compound & space group & case & method & remark & theoretical E_g (direct) [eV] & expt. \\
\hline
baddeleyite-type HfO2 & - & (010)-oriented surface, 5.2-Å-thick slab & PBE0@PBE & - & 4.196 & bulk HfO2 (monoclinic, P21/c): smallest direct gap 5.61 eV (powder, 300 K, diffuse reflectance) \\
In2Ga3As5 & Cm, No. 8 & (010)-oriented surface, 8.2-Å-thick slab & HSE & - & 1.776 & Ga0.6In0.4As (alloy, F-43m): band gap 0.9 eV (polycrystal, direct, n-type, extrapolated to 0 K, optical absorption) \\
zircon (ZrSiO4) & - & (110)-oriented surface, 4.6-Å-thick slab & HSE06@PBE & - & 6.018 & - \\
Na4SnS4 & P-42_1c, No. 114 & (001)-oriented surface, 10.4-Å-thick slab & r²SCAN & - & 2.630 & - \\
Ga2NAs & P3m1, No. 156 & (11-20)-oriented surface, 5.4-Å-thick slab & GGA-PBEsol & - & 0.987 & - \\
TiSiO4 & I4_1md, No. 109 & - & RPBE & - & 1.604 & - \\
HfTiO4 & Pmn2_1, No. 31 & (100)-oriented surface, 5.8-Å-thick slab & GGA-PBE & - & 4.047 & - \\
WSSe & P-3m1, No. 164 & atomically thin sheet, thickness of 2 layers & optB88-vdW & doubtful: the result may have an error that comes from the set-up or the analysis & 1.392 & WSSe (alloy, P63/mmc): optical gap 1.77 eV (1 layer, micro-photoluminescence peak) \\
Sc3Al2N5 & C2/m, No. 12 & (100)-oriented surface, 17.7-Å-thick slab & GGA-PBEsol & - & 0.439 & - \\
CsCl & - & (110) slab, roughly 14 Å in thickness, outermost Cl sites occupied by I & DFT-LDA & - & 3.449 & - \\
Zn5S3Se2 & C2, No. 5 & - & HSEsol & - & 2.868 & - \\
CdSn2O3 & C2/m, No. 12 & (100)-oriented surface, 9.1-Å-thick slab & r²SCAN & - & 1.796 & - \\
orthorhombic tridymite (SiO2) & C222_1, No. 20 & - & GGA-PBE & - & 6.304 & SiO2 (P42/mnm): optical gap 8.75 eV (single crystal, 290 K, optical absorption threshold) \\
A-type Y2O3 & - & (0001)-oriented surface, 17.7-Å-thick slab & HSE06@PBE & - & 5.814 & bulk Y2O3 (Ia-3): band gap 5.6 eV (approximate) \\
YNbO4 & P2/c & - & SCAN & - & 4.123 & YNbO4 (monoclinic fergusonite, C2/c): band gap 4.55 eV (powder, UV-vis diffuse reflectance) \\
LT-TiPtGe & - & (110)-oriented surface, 10.5-Å-thick slab & GGA-PBEsol & doubtful: the gap is so narrow that the bands may be crossed or inverted & 0.141 & - \\
SnGeSSe & Pm, No. 6 & - & HSE & - & 1.391 & - \\
MoSeTe & P6_3mc, No. 186 & atomically thin sheet, 1 layer thick & DFT-LDA & - & 1.448 & - \\
β-Si3N4 & - & (0001)-oriented surface, 4.4-Å-thick slab & HSE & - & 2.654 & bulk Si3N4 (γ, spinel, Fd-3m): band gap 5.05 eV (direct) \\
Sc2CS & P3m1, No. 156 & (11-20)-oriented surface, 5.7-Å-thick slab & WC & - & 1.070 & - \\
β-Ga2O3 & C2/m, No. 12 & - & GGA-PBEsol & - & 2.257 & smallest direct gap 4.9 eV (β, ARPES) \\
thortveitite-type Mg2As2O7 & C2/m & (110) surface, 5.2 Å film & HSE & doubtful: the cells may differ in a second way, such as a distortion that only some of them made, so their differences needn't come from the stated change & 4.942 & - \\
alpha-HGaO2 & - & (010)-oriented surface, 6.0-Å-thick slab & GGA-PBE & - & 3.015 & HGaO2 (α, Pnma): optical gap 5.27 eV (direct allowed transition, sol-gel dip-coated film on quartz, UV-VIS absorption) \\
NaLaTe2 & R-3m, No. 166 & (10-10)-oriented surface, 7.9-Å-thick slab & GGA-PBEsol & - & 1.631 & - \\
SiC & P-6m2, No. 187 & (11-20)-oriented surface, 9.3-Å-thick slab & HSE03 & - & 1.489 & bulk SiC (cubic, F-43m): smallest direct gap 6.0 eV (300 K) \\
InGaSe2 & R3m, No. 160 & atomically thin sheet, thickness of 2 layers & DFT-LDA & - & 0.959 & - \\
In2AlSb2As & Imm2, No. 44 & (010)-oriented surface, 13.3-Å-thick slab & GGA-PBEsol & - & 0.474 & - \\
LiBeP & P4/nmm, No. 129 & (100)-oriented surface, 5.4-Å-thick slab & GGA-PBE & - & 0.922 & - \\
Pb5SeTe4 & R-3m & (11-20) surface, 4.5 Å film & HSEsol & - & 1.633 & - \\
InScN2 & P3m1, No. 156 & (11-20)-oriented surface, 3.5-Å-thick slab & GGA-PBEsol & - & 1.694 & - \\
chalcopyrite CaGeN2 & - & (110)-oriented surface, 5.7-Å-thick slab & HSE06@PBE & - & 2.979 & - \\
WMoSe4 & Pmma & sheet, 3 layers & HSE06@PBE & - & 1.643 & bulk WMoSe4 (alloy, P63/mmc): smallest direct gap 1.6 eV (80 K, reflectance) \\